| formula | space group | case | experiment | method | volume [Å³/atom] |
|---|---|---|---|---|---|
| TaNb3Co4Ge4 | P-43m | - | - | DFT (LDA) | 14.6 |
| ordered Hf₀.₂₅Ti₀.₇₅N | Pm3̄m, No. 221 | - | - | r²SCAN+D3(BJ) | 10.0 |
| ordered BaRhSi₁.₅Ge₁.₅ | C2, No. 5 | - | - | DFT-r2SCAN | 20.3 |
| Ni₂InCa₂ | Immm, No. 71 | - | - | DFT (LDA) | 19.3 |
| B₂NP | Pmc2₁, No. 26 | (001) in-plane biaxial strain of +3.6% | - | rSCAN | 9.2 |
| ordered SrMgSi₀.₅Ge₀.₅ | Pmc2₁, No. 26 | - | - | DFT-HSE06 | 25.6 |
| TiScP₂ | R3̄m, No. 166 | at 10 GPa | - | MACE-MPA-0 (machine-learned potential) | 15.6 |
| InAgSTe | Cc, No. 9 | - | - | BEEF-vdW | 30.6 |
| NiAs-type scandium monotelluride | - | +1.5% [112̄0] uniaxial strain | - | DFT-HSE06 | 25.5 |
| Ga₃PtBa | I4mm, No. 107 | - | - | vdW-DF2 | 25.2 |
| zinc-blende cadmium selenide | - | -1% [110] uniaxial strain | unstrained CdSe (P63mc): volume 28.05 Å³/atom (diffraction) | DFT-PBEsol | 28.2 |
| ordered Sn₀.₅Ge₀.₅S₀.₅Te₀.₅ | Pmn2₁, No. 31 | - | - | vdW-DF3-opt1 | 25.9 |
| Al₂NiLi | Fm3̄m, No. 225 | - | - | DFT-PBEsol | 12.4 |
| Zn₂Pt₃V | P4/mmm, No. 123 | - | - | DFT-r2SCAN | 14.1 |
| AgTi₂ZrN | P4/mmm, No. 123 | - | - | DFT-HSE06 | 15.2 |
| ZnY₂GeN₄ | I4̄, No. 82 | - | - | DFT-PBEsol | 14.3 |
| ordered SnS₀.₅Se₁.₅ | C2/m, No. 12 | - | - | r²SCAN+D3(BJ) | 25.6 |
| orthorhombic barium disilicide | - | (010) in-plane biaxial strain of -0.8% | unstrained BaSi2 (Pnma): volume 29.03 Å³/atom (diffraction) | MACE-MPA-0 (machine-learned potential) | 28.8 |
| Sn₈AuAg | C222, No. 21 | (100) in-plane biaxial strain of +1% | - | DFT-r2SCAN | 25.9 |
| ZrTaSn | P4/nmm | - | - | PET-MAD-S 1.6 (machine-learned potential) | 21.2 |
| Co₂CaSiP | Fmm2, No. 42 | - | - | DFT-PBEsol | 13.9 |
| AlRh₂Si₂ | C2/m, No. 12 | - | - | DFT-PBEsol | 14.3 |
| AlTl₄Ir₄B | C2/m, No. 12 | - | - | BEEF-vdW | 18.7 |
| NaBaSb | P4/nmm | - | - | vdW-DF3-opt2 | 34.7 |